First-principles data

[r2SCAN+rVV10] Ca2OP2Sr2 [#139]: net magnetization = 0.00 μB per atom
[r²SCAN] LaNiO6RuSr [#7]: largest atom-resolved magnetic moment = 1.62 Bohr magnetons, net magnetization = 0.00 T, min(E_non-FM) − EFM = -22 meV per magnetic atom
[PBEsol] CoMnSi2(0 1 2) [#4], nonmagnetic calculation: E_surf = 2.58 J/m^2
[HSE06] CdLiNaO2 [#156]: calculated energy gap = 2.64 eV
[r²SCAN] Al2O6Sr3 [#148]: formation energy per atom = -3.18 eV/atom; vs experiment: Al2O6Sr3 (Pa-3): formation enthalpy = -3544.7 kJ/mol, or -3.3398 eV/atom (298 K)
[derived from DFT (r2SCAN)] Ba4Bi2O9 [#194]: starting DFT (r2SCAN) gap for G0W0 = 2.40 eV
[r²SCAN] Ba2O5Se [#62]: shear elastic modulus = 35 GPa, Young's modulus of elasticity = 90 GPa
[HSE06] CaMnO6Si2 [#15]: elastic modulus E at the HSE06 level = 137 GPa, shear elastic modulus = 54 GPa, bulk modulus = 97 GPa, lowest shear modulus over all planes and directions = 32.5 GPa, A^U = 0.991; vs experiment: bulk modulus = 97.3 GPa (single crystal, high-pressure single-crystal X-ray diffraction)
[the RPA on a reaction (on r2SCAN's orbitals)] Rb2PtTe2 [Immm]: −ΔE_RPA for O2 uptake = 4.07 eV per molecule
[r²SCAN] AlFe8Nb3 [#156]: formation energy per atom = -0.10 eV/atom
[r²SCAN] Th2CuB10 [Pbam]: ρ_calc = 7.89 g/cm³, energy relative to competing phases = -9 meV per atom, cohesive energy = 6.50 eV/atom, Fermi-level density of states = 0.19 per eV per atom
[r²SCAN] Ca3Pd4Si4 [#71]: formation energy per atom = -0.73 eV/atom
[r²SCAN] Au2Pd [#164]: ρ_calc = 16.65 g/cm³, energy relative to competing phases = 41 meV per atom, cohesive energy = 3.71 eV/atom, Fermi-level density of states = 0.39 per eV per atom
[r²SCAN] rock-salt LaN [Fm-3m]: compression modulus = 132 GPa; vs experiment: bulk modulus = 135 GPa (rocksalt (B1), powder, 300 K, high-pressure XRD)
[r2SCAN+rVV10] InPO4·H2O [P-1]: shear elastic modulus = 44 GPa, Young's modulus of elasticity = 108 GPa
[r²SCAN] AlPRb [#12]: compression modulus = 32 GPa